An In dopant on a Si site (In_Si) (site 4 of 5) in Si₅CGe₄ (Cm, monoclinic) (1-in-20 replacement) was studied in GGA-PBEsol, where its lattice constant a equals 19.83 Å, its b equals 3.706 Å, its unit-cell parameter c equals 5.359 Å, its mean dopant-site bond length (CN = 4) equals 2.503 Å and its ΔV/V (per-atom volumes) equals 1.238 %.
TiPt3S8 (P-3m1) was studied in r2SCAN+D3(BJ), where its lattice constant a equals 3.517 Å and its unit-cell parameter c equals 21.23 Å.
O substituting for N in Hf5BN4 (I4/m) (1 in 12) was studied in r²SCAN, where its lattice constant a equals 7.265 Å, its unit-cell parameter c equals 4.570 Å, its mean dopant-site bond length (CN = 6) equals 2.365 Å and its ΔV/V (per-atom volumes) equals 0.164 %.
Tl substituting for In (site 1 of 2) in InSnSb (R3m) (1 in 8) was studied in r²SCAN, where its lattice constant a equals 4.304 Å, its unit-cell parameter c equals 33.91 Å, its mean dopant-site bond length (CN = 6) equals 3.271 Å and its ΔV/V (per-atom volumes) equals 1.305 %.
Within GGA-PBEsol, Mn3Ni (Fmmm) (remark: doubtful) is found to have a lattice constant a of 4.949 Å, a b of 4.950 Å and a unit-cell parameter c of 13.84 Å.
A Pt dopant on a Cu site (Pt_Cu) in Sc₄AgCu (P4/mmm, tetragonal) (1-in-4 replacement) was studied in r²SCAN, where its lattice constant a equals 3.345 Å, its unit-cell parameter c equals 11.06 Å, its mean dopant-site bond length (CN = 8) equals 2.827 Å and its ΔV/V (per-atom volumes) equals 0.108 %.
A Se dopant on a S site (Se_S) (site 1 of 2) in Sc₄S₃ (Cmmm, orthorhombic) (1-in-12 replacement) was studied in r²SCAN, where its lattice constant a equals 7.250 Å, its b equals 10.22 Å, its unit-cell parameter c equals 3.650 Å, its mean dopant-site bond length (CN = 6) equals 2.676 Å and its ΔV/V (per-atom volumes) equals 0.844 %.
Within r²SCAN, chalcopyrite silver indium selenide is found to have a lattice constant a of 6.148 Å, a unit-cell parameter c of 11.88 Å, a D_calc of 5.630 g/cm^3, an average nearest-neighbor distance ⟨dNN⟩ of 2.621 Å and a shortest interatomic distance of 2.610 Å. Measurements on it find a = 6.102, c = 11.69 Å (chalcopyrite, 298 K) and a density of 5.81 g/cm³ (chalcopyrite, X-ray).
A Cd dopant on a Cu site (Cd_Cu) in chalcopyrite CuBS₂ (1-in-10 replacement) was studied in r²SCAN, where its lattice constant a equals 5.042 Å, its unit-cell parameter c equals 9.016 Å, its mean dopant-site bond length (CN = 4) equals 2.461 Å and its ΔV/V (per-atom volumes) equals 1.886 %.
A W dopant on a Si site (W_Si) in hexagonal pentaniobium trisilicide (W doping level: 5.56%) was studied in r²SCAN, where its lattice constant a equals 7.550 Å, its unit-cell parameter c equals 5.275 Å, its mean dopant-site bond length (CN = 11) equals 2.791 Å and its ΔV/V (per-atom volumes) equals 0.757 %.
A Te dopant on a Hf site (Te_Hf) in K2PtCl6-type rubidium hafnium chloride (1-in-4 replacement) was studied in r²SCAN, where its lattice constant a equals 10.22 Å, its mean dopant-site bond length (CN = 6) equals 2.549 Å and its ΔV/V (per-atom volumes) equals 0.844 %.
Within rVV10, SnPt₃S₅Te₃ (P1, triclinic) is found to have a lattice constant a of 3.841 Å, a b of 6.581 Å and a unit-cell parameter c of 11.56 Å.
Within r2SCAN+rVV10, SnGeO₃ (R3̄, rhombohedral) is found to have a lattice constant a of 4.924 Å, a unit-cell parameter c of 20.86 Å, a D_calc of 5.444 g/cm^3, an average nearest-neighbor distance ⟨dNN⟩ of 1.935 Å and an average interlayer spacing of 6.954 Å.
Sn2GeSi2 (P-1) was studied in GGA-PBEsol, where its lattice constant a equals 4.164 Å, its b equals 5.950 Å and its unit-cell parameter c equals 11.00 Å.
YNb₂B₆ (P6/mmm, hexagonal) was studied in r²SCAN, where its lattice constant a equals 5.458 Å, its unit-cell parameter c equals 3.490 Å, its D_calc equals 6.262 g/cm^3, its average nearest-neighbor distance ⟨dNN⟩ equals 2.010 Å and its shortest interatomic distance equals 1.754 Å.
Within r²SCAN, a Hf dopant on a Ti site (Hf_Ti) (8-fold site) in Ti₅Sb₃ (P6₃/mcm, hexagonal) (1-in-20 replacement) is found to have a lattice constant a of 8.072 Å, a unit-cell parameter c of 5.449 Å, a mean dopant-site bond length (CN = 8) of 2.870 Å and a ΔV/V (per-atom volumes) of 1.224 %.
Within r²SCAN, La₂Rh₄Ge₃Si (P4̄m2, tetragonal) is found to have a lattice constant a of 4.268 Å and a unit-cell parameter c of 10.08 Å.
Within r²SCAN, In substituting for Zn (site 3 of 6) in Mg2Zn6S7Se (P3m1) (1 in 18) is found to have a lattice constant a of 3.894 Å, a unit-cell parameter c of 25.68 Å, a mean dopant-site bond length (CN = 4) of 2.668 Å and a ΔV/V (per-atom volumes) of 1.731 %.
Within GGA-PBEsol, a (010) film of TiIr (about 8 Å thick ({110} on the underlying tetragonal axes)) is found to have a lattice constant a of 3.432 Å, a b of 4.169 Å, an average nearest-neighbor distance ⟨dNN⟩ of 2.620 Å and a vertical height h between the lowest and highest atoms of 6.503 Å.
Within r²SCAN, D022 niobium trialuminide is found to have a lattice constant a of 3.830 Å, a unit-cell parameter c of 8.568 Å, a D_calc of 4.593 g/cm^3, an average nearest-neighbor distance ⟨dNN⟩ of 2.708 Å and an average distance between Al and its 12 nearest neighbours of 2.818 Å. Experiment gives NbAl3 (I4/mmm) a = 3.848, c = 8.615 Å (tetragonal). Experiment gives NbAl3 (DO22, I4/mmm) a density of 4.5 g/cm³ (approximate).
Within r²SCAN, an Ag dopant on a Ti site (Ag_Ti) in h-TiAl₂ (Ag doping level: 8.33%) is found to have a lattice constant a of 3.930 Å, a b of 12.06 Å, a unit-cell parameter c of 3.998 Å, a mean dopant-site bond length (CN = 12) of 2.834 Å and a ΔV/V (per-atom volumes) of 0.434 %.
Within r²SCAN, LiRhF6 (R-3) is found to have a lattice constant a of 4.894 Å and a unit-cell parameter c of 13.47 Å. As measured, LiRhF6 (R-3) has a = 5.02, c = 13.559 Å (299 K, synchrotron powder XRD).
Within r²SCAN, a P dopant on a S site (P_S) (site 2 of 2) in a sheet of In₄Se₃S (1-in-4 replacement) is found to have a lattice constant a of 4.022 Å, a b of 13.92 Å, a vertical height h between the lowest and highest atoms of 5.376 Å, a mean dopant-site bond length (CN = 3) of 2.523 Å and an areal strain based on area per atom of 1.140 %.
A Ge dopant on an As site (Ge_As) in silver thioarsenate (Pmn2₁, orthorhombic) (1-in-4 replacement) was studied in r²SCAN, where its lattice constant a equals 7.799 Å, its b equals 6.979 Å, its unit-cell parameter c equals 6.622 Å, its mean dopant-site bond length (CN = 4) equals 2.225 Å and its ΔV/V (per-atom volumes) equals -0.366 %.